DFT results

NiZrF6 (Fm-3m) was studied in GGA-PBE, where its volume equals 16.4 Å³/atom.
Within WC, HfSn (P2_13) is found to have a volume of 22.2 Å³/atom. Measurements on HfSn (P213) find a volume of 21.88 Å³/atom (diffraction).
PtCo3Ge2Si2 (Pm) (+1% uniaxial strain along [001]) was studied in PET-OMat-S (machine-learned potential), where its volume equals 13.5 Å³/atom.
TaMoS4 (P-6m2) was studied in PBE+D3(BJ), where its volume equals 18.0 Å³/atom.
Within RPBE+U, HfSiO4 (Cmmm) is found to have a volume of 10.6 Å³/atom. When HfSiO4 (I41/amd) is measured, the volume is 10.73 Å³/atom (diffraction).
Ge3TiO8 (Cmmm) was studied in SevenNet-0 (machine-learned potential) (remark: doubtful: it relaxed to a cell whose proportions differ from the given one's by over 8%), where its volume equals 11.2 Å³/atom.
Within GGA-PBEsol, CdCoO2 (R-3m) (+1.2% biaxial strain in the (0001) plane) is found to have a volume of 11.0 Å³/atom.
Within GGA-PBE, SrAgNiAs2 (I-4m2) (+2% biaxial strain in the (001) plane) is found to have a volume of 20.8 Å³/atom.
Pd4B3 (C2/c) was studied in GGA-PBEsol, where its volume equals 11.0 Å³/atom.
Within SevenNet-0 (machine-learned potential), ordered Ba0.5Sr0.5RuO3 (Amm2) (+1.5% uniaxial strain along [100]) is found to have a volume of 13.2 Å³/atom.
Within PBE+D3(BJ), ordered WSe0.25S1.75 (Cm) (-2.4% biaxial strain in the (100) plane) is found to have a volume of 17.0 Å³/atom.
Within MACE-MPA-0 (machine-learned potential), CoAl3 (R-3m) is found to have a volume of 14.2 Å³/atom.
ordered In0.5Ga0.5P0.5Sb0.5 (R3m) was studied in PBE+D3(BJ), where its volume equals 27.3 Å³/atom.
Within DFT-LDA, ordered Hf0.25Ti0.75Si (Pmma) is found to have a volume of 14.5 Å³/atom.
Within PET-MAD-S 1.6 (machine-learned potential), ZnIn2SiO6 (R-3) (+3% biaxial strain in the (0001) plane) is found to have a volume of 10.9 Å³/atom.
SrSbP (P4/nmm) was studied in GGA-PBE, where its volume equals 29.3 Å³/atom.
Within GGA-PBE, TaSi2C3 (P3m1) is found to have a volume of 11.8 Å³/atom.
Within PET-MAD-S 1.6 (machine-learned potential), magnesite (MgCO3) (+3% biaxial strain in the (0001) plane) is found to have a volume of 9.6 Å³/atom. In experiments on unstrained MgCO3 (R-3c), the volume is 9.32 Å³/atom (diffraction).
Within GGA-PBEsol, LaMnSi2 (Cmcm) is found to have a volume of 18.0 Å³/atom. Experimentally, it has a volume of 18.86 Å³/atom (293 K, diffraction).
cubic WO3 (+2% biaxial strain in the (001) plane) was studied in AM05, where its volume equals 14.3 Å³/atom. As measured, unstrained WO3 (P21/c) has a volume of 13.24 Å³/atom (diffraction).
Within vdW-DF-cx, Bi2IrAlO6 (P4/mmm) is found to have a volume of 11.7 Å³/atom.
InGa2AlO6 (R3) (R3 order with 100% unlike pairs) was studied in MACE-MPA-0 (machine-learned potential), where its volume equals 10.4 Å³/atom.
Within GGA-PBEsol, CsCl-type LuAu (+2% biaxial strain in the (001) plane) is found to have a volume of 21.3 Å³/atom. Experimentally, unstrained LuAu (Pm-3m) has a volume of 21.35 Å³/atom (diffraction).
Within WC, TaNb3As2Bi2 (Pmm2) (+4.5% uniaxial strain along [001]) is found to have a volume of 20.5 Å³/atom.